Q: What does r2SCAN+rVV10 give for Pt2B (space group P6_3/mmc)?
A: The cell volume per atom is 13 Å3/atom.

Q: What does r2SCAN+rVV10 give for HgCs2O2 (space group I4/mmm)?
A: The cell volume per atom is 27 Å3/atom.
In the lab, it shows a volume of 27.46 Å³/atom (diffraction).

Q: What does r2SCAN+rVV10 give for RbTaOCl4 (space group C2)?
A: The cell volume per atom is 24 Å3/atom.

Task: estimate the r2SCAN+rVV10 result for CuBa2Si2P (space group P3m1).
Answer: cell volume per atom 24 Å3/atom